{"formula": "Zn₂HgS₂Te", "sg": "P3m1", "xc": "HSE03", "theoretical bandgap [eV]": 0.00}
{"formula": "lanthanum niobate", "sg": "P4̄m2", "xc": "DFT (PBE)", "theoretical bandgap [eV]": 1.38, "measured": "LaNbO4 (C2/c): optical gap = 4.35 eV (from a fit that allows for excitons, at an unstated temperature, by diffuse reflectance, on a powder)"}
{"formula": "Al₆PAs₃Sb₂", "sg": "Pmm2", "xc": "HSE06@PBE", "theoretical bandgap [eV]": 1.47}
{"formula": "BaCaTi₂O₆", "sg": "P4/mmm", "case": "-1% [110] uniaxial strain", "xc": "B3LYP", "theoretical bandgap [eV]": 3.55}
{"formula": "TaTi₃Si₄", "sg": "Pmmm", "case": "ε_biax = +0.8% in the (001) plane", "xc": "DFT (LDA)", "theoretical bandgap [eV]": 0.00}
{"formula": "baddeleyite-type hafnia", "case": "-4.5% biaxial strain parallel to (010), zero out-of-plane strain", "xc": "WC", "theoretical bandgap [eV]": 4.14, "measured": "unstrained HfO2 (monoclinic, P21/c): band gap = 6.0 eV (approximate)"}
{"formula": "ZrCo₆Ge₆", "sg": "P6/mmm", "case": "ε_biax = +3% in the (0001) plane", "xc": "r2SCAN+rVV10", "theoretical bandgap [eV]": 0.00}
{"formula": "Ca₂Bi₂O₅", "sg": "P2₁/c", "xc": "HSE06@PBE", "theoretical bandgap [eV]": 2.96}
{"formula": "Zr2Fe2AsI", "sg": "R3m", "case": "+3.6% shear strain between [1-100] and [0001]", "xc": "GW (G0W0 from PBE)", "theoretical bandgap [eV]": 0.23}
{"formula": "ordered PbS₀.₅Se₀.₅", "sg": "R3̄m", "case": "-0.5% [11̄00] uniaxial strain", "xc": "DFT (PBE)", "theoretical bandgap [eV]": 0.41, "measured": "unstrained PbS0.5Se0.5 (alloy, Fm-3m): band gap = 0.33 eV (300 K)"}
{"formula": "Mg₂SnSiO₆", "sg": "R3", "xc": "PBEsol0", "theoretical bandgap [eV]": 5.77}
{"formula": "MgGa₂C₂", "sg": "P6̄m2", "xc": "DFT (PBE)", "theoretical bandgap [eV]": 0.00}
{"formula": "Cd2ZnSSe2", "sg": "Cm", "case": "+2% biaxial strain in the (100) plane", "xc": "revTPSS", "theoretical bandgap [eV]": 0.89}
{"formula": "potassium niobium oxide", "sg": "Pm3̄m", "xc": "GW (G0W0 from PBE)", "theoretical bandgap [eV]": 2.37}
{"formula": "AlB2N2P", "sg": "P-6m2", "xc": "PBE0", "theoretical bandgap [eV]": 0.97}
{"formula": "ordered AlSb₀.₅P₀.₅", "sg": "R3m", "xc": "hybrid DFT (HSE06)", "theoretical bandgap [eV]": 1.11}
{"formula": "Cd₂OTe", "sg": "P3m1", "case": "at 1 GPa", "xc": "MS2", "theoretical bandgap [eV]": 0.00}
{"formula": "WMoO6", "sg": "P21/m", "case": "-2.4% uniaxial strain along [010], other dimensions held", "xc": "DFT (PBE)", "theoretical bandgap [eV]": 1.24}
{"formula": "Cd4SnSiO8", "sg": "I-4", "case": "+1.5% uniaxial strain along [001], other dimensions held", "xc": "DFT (r2SCAN)", "theoretical bandgap [eV]": 1.53}
{"formula": "ordered Ti₀.₅Hf₀.₅O₂", "sg": "Cmmm", "xc": "DFT (PBE)", "theoretical bandgap [eV]": 2.18, "measured": "Ti0.5Hf0.5O2 (orthorhombic, Pbcn): optical gap = 3.42 eV (film, annealed, indirect allowed transition, XPS Hf:Ti 0.38:0.62, optical absorption)"}
{"formula": "In₂Cu", "sg": "I4/mmm", "xc": "PBE+D3(BJ)", "theoretical bandgap [eV]": 0.00}
{"formula": "TiMoCN", "sg": "P3m1", "case": "+0.5% uniaxial strain along [0001]", "xc": "DFT (PBE)", "theoretical bandgap [eV]": 0.00}
{"formula": "MnPdAgIn", "sg": "F4̄3m", "xc": "DFT (PBE)", "theoretical bandgap [eV]": 0.00}
{"formula": "ordered Sc₀.₅Al₀.₅N", "sg": "C2/m", "case": "ε_biax = +2% in the (001) plane", "xc": "hybrid DFT (HSE06)", "theoretical bandgap [eV]": 1.84}
{"formula": "SnSSe", "case": "two-dimensional crystal", "xc": "DFT (r2SCAN)", "theoretical bandgap [eV]": 0.43}
{"formula": "SnSeClI", "sg": "Cm", "xc": "DFT (r2SCAN)", "theoretical bandgap [eV]": 0.00}
{"formula": "CoNi₂Si₆", "sg": "Immm", "case": "ε_biax = +2.25% in the (001) plane", "xc": "DFT (PBEsol)", "theoretical bandgap [eV]": 0.00}
{"formula": "Ga₂Al₄PAs₅", "sg": "P3m1", "xc": "hybrid DFT (HSE06)", "theoretical bandgap [eV]": 1.91}
{"formula": "Cu₂GaAlO₄", "sg": "P3̄m1", "case": "+1% [0001] uniaxial strain", "xc": "DFT (PBE)", "theoretical bandgap [eV]": 1.31, "measured": "unstrained CuAl0.5Ga0.5O2 (alloy, R-3m): band gap = 2.84 eV (optical absorption)"}
{"formula": "HfSSe", "sg": "P3̄m1", "xc": "GW (G0W0 from PBE)", "theoretical bandgap [eV]": 1.28}
{"formula": "SrPb", "sg": "Cmcm", "case": "+2% uniaxial strain along [100]", "xc": "DFT (LDA)", "theoretical bandgap [eV]": 0.00}
{"formula": "GeBiSbTe₄", "case": "two-dimensional crystal, in-plane ε_xx = ε_yy = +3%", "xc": "WC", "remark": "doubtful: the gap is so narrow that the bands may be crossed or inverted", "theoretical bandgap [eV]": 0.10}